compound & space group & case & functional & remark & average volume per atom [Å³ per atom] & lab value \\
\hline
TlGaCl6 & C2, #5 & - & r2SCAN+D3(BJ) & - & 25.5 & - \\
ZrNbGaC & P-6m2, #187 & P-6m2-type order, 33% pairs of dissimilar atoms & DFT-r2SCAN & - & 15.6 & - \\
MnZn6Ga6 & C2/m, #12 & - & DFT-PBEsol & - & 15.4 & - \\
Cu2SiP2 & I-42d, #122 & - & DFT-PBEsol & - & 15.4 & - \\
Hf3SSe3Te2 & Cm & - & rev-vdW-DF2 & - & 26.3 & - \\
Ti9Zn3CN2 & P-3m1 & - & DFT-HSE06 & - & 13.7 & - \\
zirconium(II) chloride & Fmm2, #42 & - & PET-OMAD-S+D3(BJ) (machine-learned potential) & - & 20.3 & ZrCl2 (R3m): volume 21.33 Å³/atom (diffraction) \\
SbInO3 & Pnma & - & DFT-HSE06 & - & 13.4 & - \\
NbWMn2 & Fm-3m, #225 & - & DFT-r2SCAN & - & 13.7 & - \\
CaAuCd3 & I4mm & - & DFT-PBEsol & - & 23.2 & - \\
TaMo3Se8 & P-6m2 & -1.6% biaxial strain in the (0001) plane & GFN1-xTB (tight binding) & doubtful: it relaxed to a cell whose proportions differ from the given one's by over 8% & 19.3 & - \\
In4GaB2As7 & Imm2, #44 & - & MACE-MPA-0 (machine-learned potential) & - & 23.9 & - \\